Calculated properties

We ran r²SCAN+rVV10 on tantalum palladium selenide (Ta2PdSe5) (Cmcm) and found that its atomic volume is 23.0 Å³ per atom.

When scandium oxide (ScO) (Pmmn) is calculated with r²SCAN, the atomic volume is 14.4 Å³ per atom.

When a random alloy of W3.75Nb1.25Si3 (I4/mcm) is calculated with r²SCAN, the atomic volume is 14.7 Å³ per atom.

We ran r²SCAN+U on strontium chromium oxide (Sr3Cr2O8) (C2) and found that its atomic volume is 13.8 Å³ per atom. In the lab, Sr3Cr2O8 (R-3m) shows a volume of 13.89 Å³/atom (diffraction).

When a random alloy of YMgZn0.476Al0.524 (P-62m) is calculated with r²SCAN, the atomic volume is 23.2 Å³ per atom.

When a random solid solution of (Y0.375Sc0.625)2O3 (Ia-3) is calculated with r²SCAN, the atomic volume is 13.0 Å³ per atom.

When LaP5O14 (P21/c) is calculated with r²SCAN, the atomic volume is 13.3 Å³ per atom.

When a random solid solution of Ti0.75Hf0.25Si2 (Cmcm) is calculated with r²SCAN, the atomic volume is 14.7 Å³ per atom.